Computed values

PET-OMAD-S (machine-learned potential) predicts that InNaO$_{2}$ (#166) has a bulk modulus of 93 GPa.

DFT (PBEsol) gives B20 CoSi (#198) (at p = 3 GPa) a bulk modulus of 256 GPa. In experiments on CoSi (P213) at ambient pressure, the bulk modulus is 207 GPa.

PET-OMAD-S (machine-learned potential) gives RuCuNb2 (P4/mmm) a bulk modulus of 183 GPa.

PBE+D3(BJ) predicts that Al$_{2}$NP (#160) ((0001) biaxial strain, ε = -2.4%) has a bulk modulus of 124 GPa.